CuGa2AsTe2 (space group I-4m2), neutral Cu vacancy / r2SCAN+rVV10 / M_tot(with vacancy) − M_tot(pristine): 0.00 Bohr magnetons
Pd5Se8 (space group P-1, no. 2), (001) surface, slab: large / the study of adsorption in BEEF-vdW (on RPBE's structures) / BEEF-vdW error estimate for E_ads(O): 0.20 eV / standard deviation σ_BEEF of the binding energy of adsorbed CO: 0.06 eV / BEEF-vdW ensemble uncertainty in the adsorption energy difference between O and CO: 0.21 eV
LiMg24Ni7O32 (space group P4/mmm), (110) surface / DFT-r2SCAN / γ_surf: 2.0 J m⁻²
Cs2MgBr4 (space group Pnma) / DFT-r2SCAN / net spin moment: 0.0 μB/atom
VMoO2 (space group R-3m, no. 166) / DFT-r2SCAN / elastic shear modulus: 158 GPa / E-modulus: 391 GPa
TiNiSb (space group F-43m), (110) surface / r2SCAN+rVV10 / γ_surf: 1.4 J m⁻²
Gd2NCl3 (space group P-1, no. 2) / DFT-r2SCAN / formation energy from the elements: -2.4 eV per atom
La5AuTe4 (space group I4/m, no. 87), (110) surface / r2SCAN+rVV10 / WF: 3.0 eV
Ta6Fe7 (space group R-3m, no. 166) / DFT-r2SCAN / elastic shear modulus: 103 GPa / E-modulus: 261 GPa [experimental value: Young's modulus = 269 GPa (nanoindentation)]
NbIrGe (space group Pnma, no. 62), F_i defect / DFT (LDA) / binding energy of a single interstitial F atom: 0.28 eV / excess volume of the cell with one added F atom over the pristine cell: 9.2 Å^3 / net cell magnetic moment change ΔM for one added F atom: 0.00 Bohr magnetons
bixbyite In2O3 (space group Ia-3), interstitial Al / a hydrogen-like model (on r2SCAN's band mass) (remark: a hydrogen-like estimate) / donor ionisation energy EC − ED calculated with DD-RSH-CAM: 0.03 eV / distance of the deepest charge transition level from the closer band edge, calculated with DD-RSH-CAM: 0.23 eV
HgBeSe2 (space group I-42d, no. 122), (114) surface / r2SCAN+rVV10 / γ_surf: 0.6 J m⁻²
Hg2CdTe2S (space group Cmc21, no. 36) / r2SCAN+rVV10 / computed smallest direct band-gap energy Eg,dir: 0.21 eV
SrNi2Ge (space group P63/mmc, no. 194) / DFT-PBEsol / atomic volume: 19 Å^3/atom
Ta2NbS6 (space group C2/m, no. 12) / DFT-r2SCAN (remark: the magnetic order is undecided) / highest magnetic moment on any atom: 0.25 Bohr magnetons / spontaneous magnetization: 0.00 T / modulus of the electron spin polarization P(EF): 0.00 % / min(E_non-FM) − EFM: -2 meV per magnetic atom
α-PbO2-type TiO2, V_Ti defect / the study of a defect in HSE06 (with r2SCAN's lattice and size correction) / HSE06 donor ionization energy: 2.61 eV / HSE06 defect acceptor level above the VBM: 1.60 eV / ionisation energy of the defect's deepest level with respect to the nearer band edge (HSE06): 1.60 eV